HfSiC$_{2}$ [R3m, No. 160], neutral H$_{\mathrm{i}}$, 28-atom cell by DFT (PBEsol) → calculated max. energy gap near E$_{F}$ 1.169 eV, calculated energy separation between the highest filled and lowest empty states 0.000 eV
Si$_{3}$As$_{4}$ [P$\bar{4}$3m, No. 215] by PBE+D3(BJ) → longitudinal wave speed c$_{L}$ in a polycrystal 5.303 km s⁻¹, transverse acoustic velocity v$_{T}$ in polycrystalline form 3.146 km s⁻¹, θ$_{D}$ from elastic constants 375.4 K
MgCdHf2Re4Fe4 [P1] by DFT (PBEsol) → ΔE$_{f}$ -0.05 eV atom⁻¹
Y$_{2}$Sc$_{3}$InN$_{6}$ [Pm, No. 6] by B3LYP → calculated energy band gap 2.59 eV
LaHg [P4/mmm, No. 123], Ga$_{\mathrm{Hg}}$, under +3% of biaxial strain in the (001) plane, 1 in 16 by DFT-LDA → electronic DOS in a window of about ±0.4 eV centered on the Fermi energy 1.057 states/eV per atom
Ti$_{2}$Ag, (001) film, about 12 Å thick, with Zr for the outermost Ti by DFT (PBE) → workfunction 3.37 eV
InAlSTe2, sheet by rSCAN (remark: doubtful) → workfunction 5.67 eV
(11$\bar{2}$0)-oriented CoFe surface [P$\bar{6}$m2, No. 187], 4.9 Å film by DFT (PBE) (remark: doubtful) → electronic DOS in a window of about ±0.2 eV centered on the Fermi energy 2.842 states/eV per atom
OsS2 [Pnnm], (100) surface, 9.0 Å film by r2SCAN meta-GGA → average nearest-neighbor distance ⟨d$_{NN}$⟩ 2.223 angstrom, geometric slab thickness excluding atomic radii 8.557 angstrom, shortest interatomic distance 2.142 angstrom
Pb$_{2}$TiSnO$_{6}$ [Amm2, No. 38], neutral v$_{\mathrm{O}}$ (next to 2 Ti), 30-atom cell, from the pure elements by DFT-LDA → formation enthalpy 4.93 eV
Ge$_{2}$Si$_{3}$C$_{3}$Sn$_{2}$ [R3m, No. 160] by r2SCAN meta-GGA → electronic DOS in a window of about ±0.4 eV centered on the Fermi energy 0.075 states/eV per atom
W$_{3}$GeSi$_{5}$ [Cm, No. 8] by DFT (PBEsol) → volume per atom 13.6 Å^3/atom
Ti2SiGe [P2/m], neutral Ge vacancy, 24-atom cell, from the pure elements by MACE-MPA-0 (machine-learned potential) → formation enthalpy 1.67 eV
LaYTa$_{2}$O$_{8}$ [P2, No. 3], Nb$_{\mathrm{Ta}}$ (site 1 of 2), 1 in 4 by DFT (PBEsol) → unit cell dimension a 5.195 angstrom, b-axis lattice constant 5.546 angstrom, lattice parameter c 5.379 angstrom, avg. dopant–NN distance (6 neighbors) 2.024 angstrom, atomic volume change ΔΩ/Ω$_{0}$ -0.189 %
Hf$_{2}$SiGe$_{3}$N$_{8}$ [Cm, No. 8] by DFT (PBEsol) → electron effective mass 0.19 m₀
(11$\bar{2}$0)-oriented SrSi$_{2}$ surface [R$\bar{3}$m, No. 166], 9.7 Å film by DFT (PBEsol) → average nearest-neighbor distance ⟨d$_{NN}$⟩ 2.607 angstrom, geometric slab thickness excluding atomic radii 8.162 angstrom, shortest interatomic distance 2.295 angstrom
InSb$_{3}$Se$_{3}$Te$_{3}$ [Cm, No. 8], sheet, 1 layer by PBE+D3(BJ) → ΔE$_{f}$ -0.14 eV atom⁻¹
Co$_{2}$PdNi [Pmmm, No. 47] by EAM (force field) → lowest zone-center optical phonon frequency (negative if imaginary) 114.9 1/cm
Ga$_{2}$AlAs$_{3}$ [P3m1, No. 156], neutral v$_{\mathrm{As}}$ (next to 4 Ga), 24-atom cell, from the pure elements by DFT-LDA (remark: doubtful: it includes the strain energy of another functional's geometry) → formation enthalpy 3.22 eV
VNbO$_{4}$ [I$\bar{4}$m2, No. 119] by DFT (PBEsol) (remark: doubtful: it includes the strain energy of another functional's geometry) → ΔE$_{f}$ -2.60 eV atom⁻¹
Sb2Ge3O9 [P63/m], sheet, 1 layer by PBEsol+D3(BJ) → calculated direct gap E$_{g}$,dir 4.165 eV
K4Ag2SbBi [Amm2] by DFT (PBE) → ΔE$_{f}$ -0.38 eV atom⁻¹
A15 Nb$_{3}$Ge by DFT (PBE) → volume per atom 17.1 Å^3/atom; vs experiment: volume 17.25 Å³/atom (diffraction)
HFeSe2 [Pnma] by SevenNet-0 (machine-learned potential) → bulk modulus B 53 GPa